According to LDA, rhombohedral AgCo (R-3m, No. 166) (no spin) has a calculated band gap Eg of 0.0 eV.
At the LDA level, cubic PbAg7 (Fm-3m, No. 225) shows a N(E) within ~0.2 eV of EF of 0.278 states/eV per atom.
According to r²SCAN+SOC, tetragonal NbTa3Zr2N2 (P4mm, No. 99) (+0.8% biaxial strain in the (001) plane) has a N(E) within ~0.2 eV of EF of 0.613 states/eV per atom, an energy difference ΔE with respect to the unstrained lattice of 1.908 meV/atom and a mean in-plane stress (negative in compression) of 2.419 GPa.
At the r²SCAN+D3(BJ) level, monoclinic C5FeO5 (C2/c, No. 15) (at 6 GPa) (remark: doubtful) shows a reciprocal of the direction-averaged inverse hole effective mass of 5.464 m_e.
According to HSE06, orthorhombic Sn3Mg4 (Immm, No. 71) (at 2 GPa) has a calculated band gap Eg of 0.0 eV.
According to HSE06, FePt2Ni (P4/mmm) (-0.75% biaxial strain in the (001) plane) has a magnetic moment of 1.4 Bohr magnetons per atom.
According to PBEsol, cubic VSrO3 has a N(E) within ~0.2 eV of EF of 0.319 states/eV per atom.
According to HISS, orthorhombic NbAg3Se2Te2 (Fmm2, No. 42) (on the lattice of K3NbSe2Te2) (remark: doubtful) has a conduction-band effective mass of 1.16 m_e.
At the PBEsol+DMFT level, Fe3B2 (P4/mbm) (at 3 GPa) shows a largest screened d-shell local moment in the paramagnetic phase of 1.056 Bohr magnetons, a largest instantaneous d-shell magnetic moment of 2.006 Bohr magnetons and a mass enhancement factor of 2.623.
At the PBEsol level, Nb3VCr2Co2 (Cmmm) shows a longitudinal acoustic velocity (polycrystalline average) of 5.922 km s⁻¹, a transverse sound velocity vt of the polycrystalline aggregate of 2.539 km s⁻¹ and an elastic Debye temperature θD of 359.5 K.
At the HSE06 level, cubic CrTlCs2F6 (Fm-3m, No. 225) shows a calculated band gap Eg of 5.5 eV.
According to HSE06, cubic GeHfO3 (Pm-3m, No. 221) (at 3 GPa) has a calculated band gap Eg of 2.6 eV.
At the SG4 level, orthorhombic AlAg7 (Fmmm, No. 69) (remark: doubtful: it includes the strain energy of another functional's geometry) shows a formation energy from the elements of 0.0 eV/atom.
According to HSE06+D3(BJ), monoclinic Zr2TiS5Se (Cm, No. 8) (-2.25% biaxial strain in the (001) plane, other dimensions held) has a calculated min. direct gap of 1.216 eV and a median of the optical transition energies of 3.914 eV.
At the r²SCAN level, trigonal AlPtLaO6 (P312, No. 149) (-3% biaxial strain in the (10-10) plane, other dimensions held) shows a N(E) within ~0.2 eV of EF of 0.847 states/eV per atom, an energy difference ΔE with respect to the unstrained lattice of 25.34 meV/atom and a mean in-plane stress (negative in compression) of -10.71 GPa.
At the r²SCAN level, orthorhombic RuTa (Cmcm, No. 63) shows a formation energy from the elements of -0.3 eV/atom.
At the LAK level, cubic Rh3Cr (Pm-3m, No. 221) (+2.4% uniaxial strain along [111]) shows a calculated band gap Eg of 0.0 eV.
According to PET-OMat-S (machine-learned potential), tetragonal NiPt5As (P4/mmm, No. 123) has a modulus of rigidity (Hill average) of 61.39 GPa, a Hill Young's modulus EH of 166.9 GPa, a maximum zone-centre vibrational frequency of the computational cell of 232.7 cm⁻¹, a Poisson's ratio from the Hill-averaged bulk and shear moduli of 0.359, a longitudinal acoustic velocity (polycrystalline average) of 4.095 km s⁻¹ and a transverse sound velocity vt of the polycrystalline aggregate of 1.918 km s⁻¹.
At the PET-OMat-S (machine-learned potential) level, tetragonal PdPt2Fe2Mn (P4/mmm, No. 123) shows a second-order elastic constant C44 of 89.65 GPa, a Poisson's ratio from the Hill-averaged bulk and shear moduli of 0.312, a longitudinal acoustic velocity (polycrystalline average) of 4.458 km s⁻¹, a transverse sound velocity vt of the polycrystalline aggregate of 2.328 km s⁻¹ and an elastic Debye temperature θD of 319.8 K.
At the r²SCAN+D3(BJ) level, ZrNb2ReS8 (P3m1) (+4.5% shear strain between [1-100] and [11-20]) shows a mean nearest-neighbor separation of 2.461 Å, a minimum first-shell distance around Zr of 2.514 Å and a maximum first-shell bond length around zirconium of 2.541 Å.
At the PBEsol level, cubic GaZr3 (Pm-3m, No. 221) shows a formation energy from the elements of -0.4 eV/atom.
At the r²SCAN+D4 level, monoclinic C2P4O4Se3 (C2/c, No. 15) shows a mean atomic volume of 20 Å3/atom.
According to rev-vdW-DF2, hexagonal ZrS2 (P63mc, No. 186) has a bulk modulus B0 of 37 GPa. Experimentally, ZrS2 (P-3m1) has a bulk modulus of 32.7 GPa (powder, synchrotron XRD without pressure medium).
According to rVV10, triclinic C18H10Te4 (P-1, No. 2) (at 3 GPa) has a mean atomic volume of 11 Å3/atom.
According to HSE06, monoclinic HgCdMg2SeTe3 (Pm, No. 6) has a calculated min. direct gap of 1.764 eV and a reciprocal of the direction-averaged inverse hole effective mass of 0.396 m_e.
At the HSE06 level, tetragonal Ru2LaSrGe2 (P4mm, No. 99) shows a second-order elastic constant C33 of 34.95 GPa, a second-order elastic constant C44 of 26.22 GPa, a Poisson's ratio from the Hill-averaged bulk and shear moduli of 0.209, a longitudinal acoustic velocity (polycrystalline average) of 3.786 km s⁻¹, a transverse sound velocity vt of the polycrystalline aggregate of 2.295 km s⁻¹ and an elastic Debye temperature θD of 265.8 K.
At the PBEsol+DMFT level, TaV2S4Se2 (P3m1) shows a calculated band gap Eg of 0.0 eV.
At the MACE-MPA-0 (machine-learned potential) level, VMnFeZn (F-43m) shows a mean atomic volume of 12 Å3/atom.
According to rVV10, triclinic C9H8BrNO (P-1, No. 2) (remark: doubtful) has a conduction-band effective mass of 2.68 m_e.
At the PBEsol+D3(BJ)-ATM level, orthorhombic CIN (Pmmn, No. 59) shows a formation energy from the elements of 0.4 eV/atom. As measured, CIN (R3m) has a formation enthalpy of 166.2 kJ/mol (298 K).
At the SCAN level, hexagonal AlAg (P6/mmm, No. 191) (on the lattice of AgIn) (remark: doubtful) shows a N(E) within ~0.2 eV of EF of 0.364 states/eV per atom.
At the PET-OMAD-S (machine-learned potential) level, triclinic Sn3Ga2Cd2 (P-1, No. 2) shows a mean atomic volume of 24 Å3/atom.